Task: estimate the HSE06@PBE result for a nanosheet of WSSe [Cm] (1 layer).
Answer: calculated direct band gap 2.229 eV
As measured, WSSe (alloy, P63/mmc) has an optical gap of 1.77 eV (1 layer, micro-photoluminescence peak).

Q: What does AM05 give for Se substituting for S in Pd4S [P-421c] (1 in 8)?
A: The density of states within about 0.4 eV of the Fermi energy is 0.605 states/eV per atom.

Q: What does DFT (PBE) give for the neutral W vacancy in TaW [Cmmm] (32-atom cell, W-rich)?
A: The formation energy E_f is 4.00 eV.

Q: What does MACE-MPA-0 (machine-learned potential) give for rock salt carborundum [Fm-3m]?
A: The bulk modulus is 201 GPa.
Experiment gives SiC (phase not stated) a bulk modulus of 227 GPa.

Q: What does HSE06 hybrid DFT give for a (11-20) slab of InAlO3 [R3c] (10.4 Å film)?
A: The VBM depth below vacuum is 7.58 eV.

Q: What does DFT (PBEsol) give for the (001) surface of stishovite (SiO2) [P42/mnm] (12.1 Å film)?
A: The VBM depth below vacuum is 6.63 eV.
In experiments on SiO2 (amorphous), the ionisation energy is 9.4 eV.

Q: What does SevenNet-l3i5 (machine-learned potential) give for Nb3Cl8 [P-3m1] (remark: doubtful: it includes the strain energy of another functional's geometry)?
A: The formation enthalpy is -1.29 eV atom⁻¹.
As measured, it has a formation enthalpy of -1610 kJ/mol (Nb3Cl8 type).

Q: What does r2SCAN+rVV10 give for Au on the Zn site in kesterite Cu2ZnGeTe4 (1 in 5) (remark: doubtful)?
A: The substitution energy is 1.02 eV.

Task: estimate the DFT (PBEsol) result for a (100) slab of ZrCuSiAs [P4/nmm] (5.5 Å film).
Answer: mean nearest-neighbour distance 2.515 angstrom, film thickness (nucleus to nucleus) 4.003 angstrom and minimum interatomic distance 2.404 angstrom

Q: What does r2SCAN meta-GGA give for Fe on the Cr site in a sheet of CrSiTe3 (chromium silicon tritelluride) (1 in 6) (remark: doubtful)?
A: The substitution energy is 1.61 eV.

Q: What does DFT (PBEsol) give for TiMo [Cmmm] (remark: doubtful: it includes the strain energy of another functional's geometry)?
A: The formation enthalpy is -0.09 eV atom⁻¹.

Q: What does r2SCAN meta-GGA give for HfTiGe2Si2 [F222]?
A: The unit-cell parameter a is 5.015 angstrom, the unit cell dimension b is 8.591 angstrom, the lattice parameter c is 8.849 angstrom, the density is 7.453 g/cm³, the mean nearest-neighbour distance is 2.630 angstrom and the minimum interatomic distance is 2.617 angstrom.

Task: estimate the RPBE+SOC result for NiAl3 [Pnma].
Answer: density of states within about 0.4 eV of the Fermi energy 0.282 states/eV per atom

Task: estimate the DFT (PBE) result for P substituting for Se in a sheet of HfSeTe (under +2.4% of biaxial strain in its plane, 12.5% P).
Answer: WF 5.51 eV

Task: estimate the DFT (PBE) result for Cl on the O site in rhombohedral potassium metaniobate (4.76% Cl).
Answer: calculated largest energy gap near the Fermi level 1.631 eV and calculated gap between the highest occupied and lowest unoccupied levels 0.000 eV

Q: What does PW91 give for B4 zinc monoxide?
A: The volume is 12.3 Å3/atom.
As measured, it has a volume of 11.90 Å³/atom (293 K, diffraction).

Q: What does DFT (PBEsol) give for a (001)-oriented slab of CdO (cadmium monoxide) (about 12 Å thick) (remark: doubtful)?
A: The WF is 4.99 eV.

Q: What does MACE-MPA-0 (machine-learned potential) give for HfTiN2 [P-6m2] (remark: without LO-TO splitting)?
A: The top zone-centre optical mode is 597 cm⁻¹.

Task: estimate the DFT (PBE) result for a (111) slab of fluorite-type PtIn2 (7.5 Å film).
Answer: WF 4.03 eV

Task: estimate the DFT-LDA result for the neutral Ta vacancy in TaWS2Se2 [P3m1] (24-atom cell).
Answer: density of states within about 0.4 eV of the Fermi energy 0.264 states/eV per atom

Q: What does r2SCAN+rVV10 give for ScGeBiTe4 [R3m]?
A: The unit-cell parameter a is 4.241 angstrom, the lattice parameter c is 41.36 angstrom, the density is 6.473 g/cm³, the mean nearest-neighbour distance is 2.950 angstrom and the average spacing between adjacent layers is 13.79 angstrom.

Task: estimate the PET-OMat-S (machine-learned potential) result for a (001) slab of FeNiSi2 [P21] (13.4 Å film).
Answer: specific surface energy 2.42 J m⁻²

Task: estimate the r2SCAN meta-GGA result for a neutral Li vacancy in LiNO3 [R-3c] (30-atom cell).
Answer: average displacement of first-nearest-neighbor atoms away from the defect site 0.092 angstrom and maximum change in position of a host atom 0.127 angstrom

Task: estimate the HSEsol result for a (100) slab of rutile tin(IV) oxide [P42/mnm] (4.8 Å film).
Answer: VBM depth below vacuum 9.28 eV
As measured, SnO2 (P42/mnm) has an ionisation energy of 7.9 eV (valence band maximum relative to vacuum).